DFT results

Mg4In3 (Immm); r2SCAN; reflectance (450 nm) 85 %; reflectance (550 nm) 87 %; reflectance (633 nm) 84 %; reflectance (650 nm) 83 %
SrLaTi2O6 (I-42m); r²SCAN+U; electrons per atom (filled shells, La 5d) 1.1; band centre from the Fermi level (filled shells, La 5d) -6.14 eV; electrons per atom (filled shells, La 4f) 0.2; band centre from the Fermi level (filled shells, La 4f) -4.92 eV; electrons per atom (filled shells, Ti 3d) 2.0; band centre from the Fermi level (filled shells, Ti 3d) -5.44 eV
Sr2Cu3O4I2 (I4/mmm); r2SCAN; energy above hull 18 meV/atom; cohesive energy 4.17 eV/atom; density 5.13 g/cm³; formation energy with spin-orbit coupling -1.511 eV/atom
Hf3Ir2AuAl3 (P-62m); r2SCAN; colour CIELAB (L*) 77; colour CIELAB (a*) 5; colour CIELAB (b*) 0.00; colour CIELAB (C*) 5
Sb2Te3 (P-3m1); r²SCAN+rVV10; bulk modulus 30 GPa; vs expt.: Sb2Te3 (R-3m): bulk modulus = 30.2 GPa (powder, high-pressure X-ray diffraction)
Cd2TiO4 (Fd-3m); r2SCAN; formation energy -2.13 eV/atom
Pb6(Te2O6)(TeO3)2Br4 (C2/m); r2SCAN; mean electron effective mass 0.63 m_e
CaLaAsTe (R3m); r²SCAN+rVV10; field gradient Vzz (Te) 0.62 ×10²¹ V/m²; field gradient's asymmetry (Te) 0.00
Cs2CuH3 (P63/mmc); r²SCAN+rVV10; electrons per atom (filled shells, Cs 5p) 6.0; band centre from the valence band top (filled shells, Cs 5p) -9.20 eV; electrons per atom (filled shells, Cu 3d) 9.8; band centre from the valence band top (filled shells, Cu 3d) -1.42 eV; electrons per atom (filled shells, H 1s) 1.5; band centre from the valence band top (filled shells, H 1s) -2.74 eV
NaPtIrO6 (P-31c); r2SCAN; Neel temperature 63 K; mean field temperature 79 K; Curie Weiss temperature 61 K; magnon bandwidth 31 meV; fastest magnon speed 5.8 km/s; slowest magnon speed 1.8 km/s
Rb2YAcO4 (P2/m); r²SCAN shifted to the HSE06 gap; onset of direct absorption at 1 per μm 4.74 eV; calculated onset above band gap 0.59 eV; onset of direct absorption at 10 per μm 5.47 eV; direct absorption at 589 nm 0.00 per μm; efficiency of an ideal solar cell 0.5 μm thick by direct absorption 0.0 %
Hf3TiIn (Cmcm); r2SCAN; mean Bader charge (Hf) 0.21 e; mean Bader charge (Ti) 0.53 e; mean Bader charge (In) -1.17 e
ZnSbF6 (R-3); r2SCAN; nearest neighbours (Zn–F) 2.02 Å; nearest neighbours (Sb–F) 2.04 Å
HoTiGe (P4/nmm); r2SCAN; formation energy -0.81 eV/atom
K2PbPuS4 (P2/m); r²SCAN+rVV10; field gradient Vzz (Pb) 2.72 ×10²¹ V/m²; field gradient's asymmetry (Pb) 0.29
Ca2CrN3 (C2/c); r2SCAN; bulk over shear modulus 1.89; longitudinal sound speed 6.91 km/s; transverse sound speed 3.84 km/s; mean sound speed 4.28 km/s; Debye temperature 534 K; minimum lattice thermal conductivity 1.4 W/(m K)
K2LiInAs2 (Cmce); r²SCAN+rVV10; electrons per atom (filled shells, K 3p) 6.0; band centre from the valence band top (filled shells, K 3p) -14.55 eV; electrons per atom (filled shells, In 5s) 1.1; band centre from the valence band top (filled shells, In 5s) -5.75 eV; electrons per atom (filled shells, In 5p) 1.9; electrons per atom (filled shells, As 4s) 1.6
KMo2Br11 (P-1); r²SCAN+U+rVV10; electrons per atom (filled shells, K 3p) 6.0; band centre from the valence band top (filled shells, K 3p) -12.45 eV; electrons per atom (filled shells, Mo 4d) 4.6; electrons per atom (filled shells, Br 4p) 5.2; band centre from the valence band top (filled shells, Br 4p) -2.03 eV
AgH3C5O3S (P-1); r2SCAN; electron mass (at 15° from [110]) 4.0 m_e; electron mass (at 7° from [1−10]) 6.5 m_e; electron mass (at 3° from the normal to the ab plane) 38 m_e
Rb2MgCdAs2 (P-4m2); r²SCAN+rVV10 shifted to the HSE06 gap; refractive index at 589 nm (across c) 3.11; refractive index at 589 nm (along c) 3.07
RbLaCdTe3 (Cmcm); r²SCAN+rVV10; distance to the next valence band 0.00 eV
tetragonal BaO2 (I4/mmm); r2SCAN; mean Bader charge (Ba) 1.61 e; mean Bader charge (O) -0.80 e
Y2W2O9 (Pbcn); r2SCAN; mean Bader basin volume (Y) 12.7 Å³; mean Bader basin volume (W) 9.3 Å³; mean Bader basin volume (O) 13.9 Å³
Ti3SiC (Cmcm); r2SCAN; resistivity times mean free path along worst axis 25.9 ×10⁻¹⁶ Ω m²